DFT results

Q: What does r²SCAN+rVV10 give for tin(II) thiocyanate (space group P-1, no. 2)?
A: The net magnetic moment is 0.00 μB/atom.

Task: estimate the r²SCAN+rVV10 result for TlVF3 (space group P63/mmc).
Answer: net magnetic moment 0.00 μB/atom

Q: What does r²SCAN+U give for NaTl2CeF6 (space group Fm-3m, no. 225) (remark: the magnetic order is undecided)?
A: The net magnetic moment is 0.10 μB/atom.

Q: What does DFT-r2SCAN give for lithium trifluoroberyllate (space group R-3c, no. 167)?
A: The net magnetic moment is 0.00 μB/atom.

Experimentally, Co2B (I4/mcm) has a net moment of 0.54 μB/atom (at a low temperature, by magnetometry, on a single crystal).
Task: estimate the DFT-PBE result for Co2B (space group I4/mcm).
Answer: net magnetic moment 0.69 μB/atom

Task: estimate the DFT-r2SCAN result for Au4In3Sn5 (space group P-43m, no. 215).
Answer: net magnetic moment 0.00 μB/atom

Q: What does HSEsol give for BaMg2Bi2 (space group P-3m1, no. 164)?
A: The net magnetic moment is 0.00 μB/atom.

Q: What does r²SCAN+U give for Mn3Pd2F10 (space group P42/mnm, no. 136)?
A: The net magnetic moment is 0.00 μB/atom.

Q: What does r²SCAN+rVV10 give for BiIrSe (space group Pca21, no. 29)?
A: The net magnetic moment is 0.00 μB/atom.

In experiments on CuCr2Se4 (Fd-3m), the saturation moment per atom is 0.7157 μB (single crystal, magnetization).
Q: What does DFT-r2SCAN give for spinel CuCr2Se4?
A: The net magnetic moment is 0.75 μB/atom.

Q: What does r²SCAN+rVV10 give for MnAlF5 (space group Cmcm)?
A: The net magnetic moment is 0.00 μB/atom.

Task: estimate the DFT-r2SCAN result for Mn2AsP (space group Pmmn, no. 59).
Answer: net magnetic moment 0.00 μB/atom